First-principles data

With r2SCAN+rVV10, we obtain for CrNb2Se4 [C2/m] an atomic volume of 20 Å³ per atom. In experiments on it, the volume is 19.17 Å³/atom (diffraction).
Calculations on triclinic Ni3NbO6 [No. 2] with r2SCAN+U yield an atomic volume of 11 Å³ per atom.
With r2SCAN+rVV10, we obtain for cubic LaTiAs2 [No. 227] an atomic volume of 22 Å³ per atom.
With r²SCAN, we obtain for tetragonal YThAu2InSn [No. 115] an atomic volume of 26 Å³ per atom.
With r²SCAN, we obtain for orthorhombic ordered CoPdSn0.25Ge0.75 [No. 38] an atomic volume of 14 Å³ per atom.
With r²SCAN, we obtain for trigonal Cs3Sb3O8 [No. 164] an atomic volume of 21 Å³ per atom.
Calculations on orthorhombic Au4ZrO4 [No. 71] with r²SCAN yield an atomic volume of 16 Å³ per atom.
Calculations on tetragonal Zn3AlAs3 [No. 137] with r2SCAN+rVV10 yield an atomic volume of 21 Å³ per atom.
Calculations on monoclinic CaAgCuCl4 [No. 14] with r²SCAN yield an atomic volume of 24 Å³ per atom.
With r2SCAN+U, we obtain for orthorhombic NiAlTaO6 [No. 34] an atomic volume of 10 Å³ per atom.
With GGA-PBEsol, we obtain for monoclinic NbVMnH [No. 12] an atomic volume of 11 Å³ per atom.
Calculations on AlMoO3(PO4) [P21/c] with r2SCAN+rVV10 yield an atomic volume of 14 Å³ per atom.